Calculated properties

Experimentally, Ag (Fm-3m) has a Poisson's ratio of 0.37 (polycrystal, 295 K), a longitudinal speed of sound of 3704 m/s (293 K), a transverse speed of sound of 1590 m/s (from measured elastic properties) and a Debye temperature of 225 K (fcc, bulk value). PBE predicts that elemental silver has a ν_H of 0.361, a longitudinal sound velocity v_l (polycrystalline) of 3.577 km s⁻¹, an aggregate shear-wave velocity V_S of 1.666 km s⁻¹ and a Debye temperature from elastic constants of 214.0 K.

r²SCAN gives potassium hexabromoselenate(IV) (space group Fm-3m, cubic) a ν_H of 0.281, a longitudinal sound velocity v_l (polycrystalline) of 2.641 km s⁻¹, an aggregate shear-wave velocity V_S of 1.457 km s⁻¹ and a Debye temperature from elastic constants of 152.0 K.

PBEsol gives Rb2PtH6 (space group Fm-3m, cubic) a ν_H of 0.295, a longitudinal sound velocity v_l (polycrystalline) of 2.499 km s⁻¹, an aggregate shear-wave velocity V_S of 1.348 km s⁻¹ and a Debye temperature from elastic constants of 175.7 K.

PBE gives pyrite-type ruthenium disulphide (space group Pa-3, cubic) a ν_H of 0.214, a longitudinal sound velocity v_l (polycrystalline) of 7.433 km s⁻¹, an aggregate shear-wave velocity V_S of 4.481 km s⁻¹ and a Debye temperature from elastic constants of 597.9 K.

In experiments on PtSb2 (Pa-3), the Debye temperature is 325 K (single crystal, 300 K, calorimetric, approximate, n-type, n = 2.26e18 cm-3 at 77 K, heat capacity). PBEsol predicts that geversite (platinum diantimonide) has a ν_H of 0.281, a longitudinal sound velocity v_l (polycrystalline) of 4.354 km s⁻¹, an aggregate shear-wave velocity V_S of 2.402 km s⁻¹ and a Debye temperature from elastic constants of 282.4 K.

In experiments on PbS (Fm-3m), the Poisson's ratio is 0.28 (galena, isotropic mean value for mineral), the longitudinal speed of sound is 3450 m/s (300 K, ultrasonic pulse-echo), the transverse speed of sound is 1910 m/s (NaCl type) and the Debye temperature is 227 K (200 K, calorimetric). PBEsol gives B1 lead sulphide a ν_H of 0.268, a longitudinal sound velocity v_l (polycrystalline) of 3.677 km s⁻¹, an aggregate shear-wave velocity V_S of 2.071 km s⁻¹ and a Debye temperature from elastic constants of 232.6 K.

Experiment gives GaSb (F-43m) a Poisson's ratio of 0.3 (sphalerite), a Knoop hardness of 448 kgf/mm² (single crystal), a longitudinal speed of sound of 4.3 km/s, a transverse speed of sound of 2.52 km/s and a Debye temperature of 269 K (zincblende, calorimetric, low-temperature limit). PBEsol+D3 predicts that gallium(III) antimonide has a ν_H of 0.262, a hardness (Vickers, empirical estimate) of 4.778 GPa, a longitudinal sound velocity v_l (polycrystalline) of 4.160 km s⁻¹, an aggregate shear-wave velocity V_S of 2.364 km s⁻¹ and a Debye temperature from elastic constants of 257.4 K.

PBEsol gives L12 LuAl3 (with the lattice vectors of LuGa3) a ν_H of 0.182, a longitudinal sound velocity v_l (polycrystalline) of 5.534 km s⁻¹, an aggregate shear-wave velocity V_S of 3.452 km s⁻¹ and a Debye temperature from elastic constants of 434.6 K.

In experiments on GaAs (F-43m), the Poisson's ratio is 0.29 (sphalerite), the Knoop hardness is 750 kgf/mm² (cubic, 298 K), the longitudinal speed of sound is 5.24 km/s, the transverse speed of sound is 3.35 km/s (300 K) and the Debye temperature is 345 K (cubic, 300 K). r²SCAN predicts that zinc-blende GaAs (space group F-43m) has a ν_H of 0.238, a hardness (Vickers, empirical estimate) of 6.967 GPa, a longitudinal sound velocity v_l (polycrystalline) of 5.039 km s⁻¹, an aggregate shear-wave velocity V_S of 2.955 km s⁻¹ and a Debye temperature from elastic constants of 344.3 K.

PBE predicts that L12 Pt3Ag (space group Pm-3m, cubic) has a ν_H of 0.365, a longitudinal sound velocity v_l (polycrystalline) of 3.899 km s⁻¹, an aggregate shear-wave velocity V_S of 1.799 km s⁻¹ and a Debye temperature from elastic constants of 239.4 K.

LDA gives PbCNi3 (space group Pm-3m, cubic) a ν_H of 0.384, a longitudinal sound velocity v_l (polycrystalline) of 4.983 km s⁻¹, an aggregate shear-wave velocity V_S of 2.162 km s⁻¹ and a Debye temperature from elastic constants of 323.1 K.

PBEsol predicts that LaSrAlTiO6 (space group F-43m) has a ν_H of 0.242, a longitudinal sound velocity v_l (polycrystalline) of 7.785 km s⁻¹, an aggregate shear-wave velocity V_S of 4.539 km s⁻¹ and a Debye temperature from elastic constants of 669.4 K.

PBEsol predicts that antifluorite rubidium sulphide has a ν_H of 0.302, a longitudinal sound velocity v_l (polycrystalline) of 3.083 km s⁻¹, an aggregate shear-wave velocity V_S of 1.641 km s⁻¹ and a Debye temperature from elastic constants of 162.8 K.

In the lab, CsAu (Pm-3m) shows a Debye temperature of 72 K (CsCl type, from Moessbauer data, at 1 bar, Au-197 Moessbauer). r²SCAN predicts that CsCl-type caesium auride (space group Pm-3m, cubic) has a ν_H of 0.260, a longitudinal sound velocity v_l (polycrystalline) of 1.881 km s⁻¹, an aggregate shear-wave velocity V_S of 1.072 km s⁻¹ and a Debye temperature from elastic constants of 104.4 K.

PBEsol predicts that Ca3NbO4 (space group Pm-3m, cubic) has a ν_H of 0.249, a longitudinal sound velocity v_l (polycrystalline) of 7.596 km s⁻¹, an aggregate shear-wave velocity V_S of 4.391 km s⁻¹ and a Debye temperature from elastic constants of 627.4 K.

As measured, unstrained ZnO (P63mc) has a longitudinal speed of sound of 5.96 km/s (Voigt-Reuss-Hill average of measured elastic constants). As measured, unstrained ZnO (wurtzite, P63mc) has a Poisson's ratio of 0.356 (Voigt average from measured single-crystal stiffnesses) and a transverse speed of sound of 2945 m/s, or 2.945 km/s. As measured, unstrained ZnO (zincite, P63mc) has a Debye temperature of 410 K (from elastic constants). LDA gives zinc(II) oxide (space group Fm-3m, cubic) (with the lattice vectors of NiO) a ν_H of 0.365, a longitudinal sound velocity v_l (polycrystalline) of 7.840 km s⁻¹, an aggregate shear-wave velocity V_S of 3.611 km s⁻¹ and a Debye temperature from elastic constants of 598.3 K.